First-principles data

With DFT-PBE, we obtain for AlN₂Ti (space group Pmmn) a computed energy band gap of 0.0 eV.
Calculations on Cl₃Cs₂HfI₃ (space group R3m) with DFT-PBEsol yield a computed energy band gap of 2.4 eV.
With PBE0, we obtain for CsFeS₂ (space group Immm) (+1.5% uniaxial deformation along [010]) a computed energy band gap of 3.4 eV.
With HSE06+D4, we obtain for AlInMgO₄ (space group R3m) (+2% uniaxial deformation along [11̄00]) a computed energy band gap of 4.0 eV.
Calculations on K₂NbO₆Ta (space group P4/mmm) with AM05 yield a computed energy band gap of 1.6 eV. Experiment gives KTa0.5Nb0.5O3 (alloy) a band gap of 3.6 eV.
With HSE06@PBE, we obtain for Ag₂F₅Na₃ (space group Immm) (+2% uniaxial deformation along [001]) a computed energy band gap of 2.8 eV.
With HSE06@PBE, we obtain for MoSSe (space group P3m1) (+0.75% equibiaxial strain in (0001)) a computed energy band gap of 0.9 eV. Experimentally, MoSSe (P3m1) has an optical gap of 1.78 eV (film, 1 layer, 0 K, photoluminescence of the neutral exciton).
Calculations on Mg3Sb2 (space group P-3m1) with PBEsol0 (remark: doubtful: the k-points may have missed a band edge, or a crossing of bands) yield a computed energy band gap of 1.3 eV. Measurements on Mg3Sb2 (P-3m1) find a band gap of 0.82 eV (α, 298 K).